Simulation summary

1. SrMn2SiAs [#123]: DFT (r2SCAN) largest atom-resolved magnetic moment 3.76 μ_B, net magnetization 0.00 T, Fermi-level spin polarization magnitude 0.0 %, E(lowest non-FM order) − E(FM) -267 meV per magnetic atom
2. Zn2In2S5 [R3m]: r2SCAN+rVV10 volumetric mass density 4.41 g/cm³, signed distance to the hull of all other phases (positive above) 80 meV/atom, cohesive energy E_c 3.46 eV/atom
3. CuHg2Te2I [#36]: r2SCAN+rVV10 ΔE_f -0.17 eV/atom
4. Bi2Si2O7 [#113], no spin: DFT (r2SCAN) volumetric mass density 5.84 g/cm³, cohesive energy E_c 5.20 eV/atom
5. CsS [#71]: DFT (r2SCAN) net magnetization 0.00 μB/atom
6. GaTeCl [P3m1]: r2SCAN+D4 net magnetization 0.00 μB/atom
7. Li5BiI4 [C2/m]: hybrid DFT (HSE06) calculated bandgap 1.42 eV
8. Li3OCl [#221]: DFT-PBE net magnetization 0.00 μB/atom
9. Na2ZnIn2S5 [#2]: hybrid DFT (HSE06) calculated bandgap 2.41 eV
10. AgAlCl5 [C2/m]: r2SCAN+rVV10 ΔE_f -1.26 eV/atom
11. PdPtAu [P4mm]: DFT-PBE volumetric mass density 16.99 g/cm³, signed distance to the hull of all other phases (positive above) 10 meV/atom, cohesive energy E_c 4.14 eV/atom, electronic DOS g(E_F) 1.09 per eV per atom
12. Cu2FeHfS4 [#115]: DFT (r2SCAN) volumetric mass density 5.23 g/cm³, signed distance to the hull of all other phases (positive above) 208 meV/atom, cohesive energy E_c 4.57 eV/atom, electronic DOS g(E_F) 0.46 per eV per atom
13. LiCoPO4 [I-42d]: r2SCAN+U atomic volume 9.1 Å³/atom; vs expt.: LiCoPO4 (Pnma): volume = 10.12 Å³/atom (298 K, diffraction)
14. KLi2NbO4 [#9]: r2SCANh calculated bandgap 6.06 eV
15. AgVO3 [#119]: DFT-PBE net magnetization 0.00 μB/atom
16. Fe3Ni [#225], transition: Curie: PBE linear response, Monte Carlo Curie temperature from linear response 1026 K
17. Ag6HgO8 [Fm-3m]: DFT (r2SCAN) net magnetization 0.00 μB/atom
18. CsAuUTe3 [#63]: hybrid DFT (HSE06) calculated bandgap 1.23 eV
19. KIrP2 [#122]: hybrid DFT (HSE06) calculated bandgap 0.00 eV
20. Ac2NiCoO6 [#12]: r2SCAN+U net magnetization 0.30 μB/atom
21. LaGaOS2 [#57]: DFT (r2SCAN) net magnetization 0.00 μB/atom
22. Ca2Co3Fe2O10 [#1]: PBE+U (remark: the magnetic order is undecided) net magnetization 0.00 μB/atom
23. KNaMn2P2 [#129]: DFT (r2SCAN) ΔE_f -0.70 eV/atom
24. Li3PS4 [I-42m]: r2SCAN, harmonic lowest optical phonon frequency ω_opt(Γ) in r2SCAN (< 0 if imaginary) 104 cm⁻¹, highest q = 0 phonon frequency from the analytic part of the r2SCAN dynamical matrix 535 cm⁻¹, ω_min at cell-doubling q-points (r2SCAN, negative if imaginary) 63 cm⁻¹, largest imaginary phonon frequency (r2SCAN, given as negative, 0 if none) 0 cm⁻¹, phonon cutoff frequency from r2SCAN 575 cm⁻¹, mean vibrational frequency from the r²SCAN functional 291 cm⁻¹